Calculated properties

When ordered CdS$_{0.25}$Te$_{0.75}$ (R3m) is calculated with PBEsol, the lowest zone-center optical phonon frequency (negative if imaginary) is 23.38 cm-1, the isotropic average of the lattice thermal conductivity tensor at room temperature is 3.257 W m⁻¹ K⁻¹, the 300 K lattice thermal conductivity (LTC) transverse to the c axis is 3.373 W m⁻¹ K⁻¹ and the isotropic average of the lattice thermal conductivity tensor at room temperature in the absence of isotopic disorder is 3.295 W m⁻¹ K⁻¹. When Rb$_2$AuCuSe$_2$ (C2/m) (+2% uniaxial strain along [100]) is calculated with r²SCAN (remark: without LO-TO splitting), the ω$_{max}$(Γ) is 306 cm-1. We ran MACE-MPA-0 (machine-learned potential) on Hg$_3$Mg$_3$S$_5$Te (P3m1) (on the lattice of Cd3Mg3S5Te) (remark: without LO-TO splitting) and found that its ω$_{max}$(Γ) is 359 cm-1. When MgRhZn (Pm) is calculated with PBEsol, the longitudinal wave velocity of the polycrystalline aggregate is 4.756 km s⁻¹, the aggregate shear-wave velocity V$_S$ is 2.266 km s⁻¹ and the Debye temperature from elastic wave velocities is 309.8 K. We ran rVV10 on Hf2TiSe4Te2 (P3m1) (+6.75% shear strain between [11-20] and [0001]) (remark: without LO-TO splitting) and found that its ω$_{max}$(Γ) is 265 cm-1. When SrCa2PbTe2Se2 (P2/m) is calculated with evGW@r²SCAN, the calculated band gap is 3.17 eV. We ran r²SCAN+D3(BJ) on Sr$_3$Si$_5$ (P$\bar{6}$2m) and found that its density of states N(E) averaged over approximately E$_F$ ± 0.2 eV is 0.332 states/eV per atom. When K$_2$CdPbO$_4$ (P2/m) is calculated with HSE06, the ΔH$_f$ is -1.17 eV per atom. We ran PET-OMAD-S (machine-learned potential) on Ba2IrCu (R3m) (+0.75% biaxial strain in the (0001) plane) and found that its total energy per atom referenced to zero strain is 1.038 meV per atom and its average of the two in-plane principal stresses (tension taken as positive) is 0.632 GPa. We ran r²SCAN+SOC on Ti$_2$NbCu (Fm$\bar{3}$m) and found that its density of states N(E) averaged over approximately E$_F$ ± 0.2 eV is 0.898 states/eV per atom and its ⟨v$_F$⟩ is 2.740 10⁵ m/s. We ran rSCAN on Be$_2$Zn$_2$Se$_3$Te (R3m) and found that its V/N is 21.4 Å^3/atom. We ran PBEsol on GeB$_2$Se$_4$ (I422) and found that its volumetric mass density is 5.102 g/cc, its average nearest-neighbour interatomic distance is 2.194 Å, its lattice parameter a is 7.010 Å, its c lattice constant is 5.433 Å and its mean bond length between the Ge site and its 8 nearest neighbours is 2.973 Å. When MoSnO$_4$ (P2$_1$3) is calculated with PET-OMAD-S (machine-learned potential), the V/N is 16.3 Å^3/atom. When Sc$_2$Pd$_4$ZnGa (P4/mmm) is calculated with r²SCAN+rVV10, the density of states N(E) averaged over approximately E$_F$ ± 0.2 eV is 0.510 states/eV per atom. When ordered Cd$_{0.4}$Hg$_{0.6}$Te (R3m) (-3% biaxial strain in the (0001) plane, other dimensions held) is calculated with r²SCAN, the average nearest-neighbour interatomic distance is 2.785 Å, the shortest bond length from Te to its first coordination sphere is 2.781 Å and the maximum distance from Te to its first-shell neighbors is 2.796 Å. We ran PET-OMAD-S (machine-learned potential) on RuIr (P4/mmm) and found that its Voigt–Reuss–Hill shear modulus is 255.0 GPa, its modulus of elasticity (Hill average) is 613.7 GPa, its C11 is 706.2 GPa, its C12 is 131.7 GPa, its C13 is 200.2 GPa and its C33 is 625.4 GPa. We ran HISS on MnFeZn4 (P4/mmm) (-0.8% uniaxial strain along [100]) and found that its V/N is 14.5 Å^3/atom. We ran r²SCAN+D4 on ordered Ga$_{0.2}$Al$_{0.8}$N (I4/m) and found that its reciprocal of the direction-averaged inverse hole effective mass is 0.591 m0. When K$_2$PdH$_2$ (I4/mmm) is calculated with PBEsol, the lowest zone-center optical phonon frequency (negative if imaginary) is 79.10 cm-1. We ran LDA on Ag$_2$ZnSnS$_4$ (silver zinc tin sulfide) (I$\bar{4}$2m) (+1% biaxial strain in the (110) plane) and found that its V/N is 21.7 Å^3/atom. We ran HSE06 on ordered Sn$_{0.125}$Ge$_{0.25}$Si$_{0.625}$ (P$\bar{4}$2m) and found that its calculated smallest valence-to-conduction band gap at the same k-point is 0.725 eV. We ran PET-OMat-S (machine-learned potential) on LaAl4AgS8 (R3m) and found that its C44 is 20.23 GPa, its Hill-averaged Poisson ratio is 0.295, its longitudinal wave velocity of the polycrystalline aggregate is 5.569 km s⁻¹, its aggregate shear-wave velocity V$_S$ is 3.001 km s⁻¹ and its Debye temperature from elastic wave velocities is 363.0 K. We ran HSE06 on AgCuF$_6$ (P312) and found that its lowest zone-center optical phonon frequency (negative if imaginary) is 144.2 cm-1. When 3R-copper aluminum oxide (+1% biaxial strain in the (10-10) plane) is calculated with PET-OMat-S+D3(BJ) (machine-learned potential), the V/N is 10.1 Å^3/atom. In experiments on unstrained CuAlO2 (R-3m), the volume is 10.04 Å³/atom (diffraction).